| Formula | Space group | Case | Functional | Result | experiment |
|---|---|---|---|---|---|
| Fe4Zn5 | I4/mmm, No. 139 | - | G0W0 from PBEsol | electron lifetime at 2 eV (G0W0 on PBEsol) 2.8 fs; electron λ_inel (2 eV, G₀W₀ on PBEsol) 1.5 nm; electron λ_inel (5 eV, G₀W₀ on PBEsol) 1.6 nm; τh at 2 eV (G₀W₀, PBEsol starting point) 3.4 fs; hot-hole inelastic scattering length at 2 eV by G0W0 starting from PBEsol 0.5 nm; majority-to-minority electron IMFP ratio λ↑/λ↓ at 2 eV from G₀W₀ with a PBEsol starting point 12.2 | - |
| Hf6NiSb2 | P-62m, No. 189 | - | the Boltzmann equation for a metal (on r2SCAN's electron-phonon coupling, with PBEsol's spin-orbit correction) | electron λ_mfp (300 K, r2SCAN, any SOC correction applied) 4.2 nm; phonon-limited electrical resistivity at room temperature (r2SCAN, including any spin-orbit correction) 46.20 micro-ohm cm; r2SCAN resistivity of a square wire of width 8 nm at room temperature, including any spin-orbit correction 20.3 micro-ohm cm; Drude scattering time τ at room temperature 9.9 fs; resistivity anisotropy ρ_max/ρ_min (r2SCAN, with any spin-orbit correction) 13.29; ρph(300 K) along the best-conducting direction (r2SCAN, SOC-corrected where applicable) 17.72 micro-ohm cm | - |
| Y5TeS5 | C2/m, No. 12 | - | r²SCAN | ΔHf -2.14 eV atom⁻¹ | - |
| Cu2Ga2TeSe3 | C2, No. 5 | - | phonons at Γ and the response to a field (r2SCAN+rVV10) | static dielectric constant εs (AMSET input) 12.3; effective polar-mode energy Epo 29 meV | - |
| CuAu-ordered Ga0.5Al0.5N | P-4m2, No. 115 | - | PBEsol, with HSE06's band energies | electron mobility weighted by the density-of-states effective mass to the power 3/2 150 cm²/Vs; c-axis electron mobility (tetragonal, trigonal or hexagonal) 830 cm²/Vs | - |
| CoAs2 | P21/c | - | r²SCAN | shear modulus G 105 GPa; E 252 GPa | - |
| Y4Pd3Ga16 | P4/mmm, No. 123 | wavelength: 633, thickness: 10 | GGA-PBEsol | ⟨σ_abs⟩/V over the 400–700 nm band for a small sphere in H₂O 10.5 μm² per μm³; ⟨σ_abs⟩/V over the 700–1350 nm band for a small sphere in H₂O 3.13 μm² per μm³; imaginary part of the interband dielectric function averaged over 800–2500 nm 46.4 | - |
| double perovskite Ca2FeMoO6 | - | - | r²SCAN | largest site-resolved magnetic moment 3.72 μB; net magnetization 0.41 T; modulus of the electron spin polarization P(EF) 100 %; energy change from FM to the most stable non-FM ordering 37 meV per magnetic atom | ordered moment = 4 μB (for Fe, neutron diffraction), net moment = 0.36 μB/atom (give or take 0.1, with Fe on 4% of the Mo sites, at 5 K, by SQUID magnetometry, on a polycrystal) |
| Ta6IrAu | Pm-3, No. 200 | - | r²SCAN | ΔHf -0.30 eV atom⁻¹ | - |
| Ca2Mn3O8 | C2/m, No. 12 | - | r²SCAN | K0 147 GPa | bulk modulus = 130 GPa (monoclinic layered, 120 K, high-pressure neutron powder diffraction) |
| Ni4Be3Si | R-3m, No. 166 | - | r²SCAN | shear modulus G 62 GPa; E 169 GPa | - |
| InSnBi | Pnma, No. 62 | - | r2SCAN+rVV10 | net magnetic moment μ 0.00 μB/atom | - |
| La6IrO12 | R-3, No. 148 | - | Meep, on r2SCAN with the gap of HSE06 | extinction ratio of the wire grid at 248 nm 2.5 dB; TM transmittance of the wire-grid polarizer at 248 nm 91 % | - |
| Ba3FeMoO7 | I4mm, No. 107 | - | PBEsol+U, on the structure from r2SCAN+U | high-frequency dielectric constant ε∞ 5.73 | - |
| CuAu-I ordered In0.5Ga0.5As | P-4m2, No. 115 | - | AMSET without the carriers' screening of phonons (r2SCAN's bands fitted to HSE06's, with spin-orbit coupling) | Seebeck coefficient calculated with AMSET at 900 K and an electron concentration of 10¹⁹ cm⁻³ -111 μV/K; Fröhlich scattering rate for electrons in the pristine material at 900 K 19.8 per ps; POP share of the total electron scattering rate at 900 K (pure crystal) 90 %; electrical conductivity at an electron concentration of 10¹⁹ cm⁻³ and 900 K (AMSET) 913 S/cm | - |
| Cu2HgSiTe2Se2 | C2, No. 5 | - | r²SCAN | atomic volume 25.2 Å³ per atom | - |
| ZnAlAsSe | R3m, No. 160 | - | HSE06+D3 | ΔHf -0.69 eV atom⁻¹ | - |
| (2 1 1)-oriented HfZr2Si2 surface | P4/mbm, No. 127 | - | r²SCAN | surface formation energy 2.04 J m⁻² | - |
| defect chalcopyrite ZnGa2Se4 | I-4 | (100) surface | r²SCAN | surface formation energy 0.51 J m⁻² | - |
| Cs2P2S6 | Immm, No. 71 | - | r²SCAN | shear modulus G 5 GPa; E 13 GPa | - |
| CrB-type YGe | - | - | optB86b-vdW | ΔHf -0.96 eV atom⁻¹ | - |
| MgZnSi2P4 | I-4 | (100) surface | r2SCAN+rVV10 | surface formation energy 1.21 J m⁻² | - |
| Ca5Sn3O | I4/mcm, No. 140 | - | HSE | computed E_gap 0.00 eV | - |
| NaCr3O8 | C2/m, No. 12 | - | Meep, on r2SCAN+U with the gap of HSE06 | extinction ratio of the wire grid at 193 nm 25.1 dB; TM transmittance of the wire-grid polarizer at 193 nm 30 % | - |